Crystal & Symmetry & Case & Method & Result & lab value \\
\hline
alpha-GeS & - & - & r2SCAN+rVV10 & atomic volume 20.9 Å3/atom & volume = 20.48 Å³/atom (diffraction) \\
ordered Be$_{2}$Ge$_{0.5}$Si$_{0.5}$Se$_{2}$ & R3m, #160 & temperature: 300, mass of: Si, mass: 20.0 & Boltzmann equation in r2SCAN, with Si's mass set to 20 & Tr(κ$_{ph}$)/3 at room temperature from the phonon Boltzmann equation at the r2SCAN level, with one atomic species assigned a different mass 53.60 W/m·K; maximum directional κ$_{L}$ at room temperature from the r2SCAN phonon Boltzmann transport equation with one element's mass modified 58.53 W/m·K; lattice thermal conductivity along the least conductive direction at room temperature (BTE, r2SCAN, one element's atomic mass modified) 43.75 W/m·K; r2SCAN-BTE phonon thermal conductivity anisotropy factor (highest/lowest direction) at room temperature after changing the atomic mass of one element 1.34; direction-averaged κ$_{L}$ at room temperature without isotope scattering (r2SCAN phonon BTE, modified atomic mass for one element) 81.66 W/m·K; mean phonon Γ/ω at room temperature (r2SCAN BTE, atomic mass of one species altered) 0.32 % & - \\
Cu$_{6}$GeAs & Fm$\bar{3}$m, #225 & - & DFT-r2SCAN & magnetization M 0.00 μB per atom & - \\
Tl$_{2}$V$_{3}$O$_{7}$ & Cm, #8 & - & r2SCAN+U & computed smallest direct band-gap energy E$_{g}$,dir 2.02 eV & - \\